compound  space group  lab value  theory  result
Mg2PdPt4Zn3  Pmmm  -  r2SCAN meta-GGA  resistivity at 300 K 4.0 μΩ cm
RbCaH3  Pm-3m  -  r2SCAN meta-GGA  change of the mean refractive index with pressure 10.49 10⁻³ per GPa; largest stress-optic coefficient 3.06 per TPa; largest acousto-optic figure of merit for longitudinal sound 1.60 10⁻¹⁵ s³/kg
rhombohedral YAuS2  R-3m, rhombohedral  -  r2SCAN meta-GGA  density 5.44 g/cm³; energy above competing phases 48 meV/atom; cohesive energy 4.86 eV/atom
orthorhombic Na2Au  Cmcm, orthorhombic  Na2Au (I4/mcm): volume = 25.31 Å³/atom (diffraction)  r2SCAN meta-GGA  volume 29.0 Å³ per atom